HSE06 run on La2 P1 Pd4 Sb3 (space group P-4m2, No. 115) finished: computed band gap = 0.00 eV
HSE06 run on C1 Cs1 F1 O3 Pb1 (space group P-6m2, No. 187) finished: computed band gap = 4.71 eV [lab value: band gap = 4.1 eV (experimental value quoted from Tran et al. 2014)]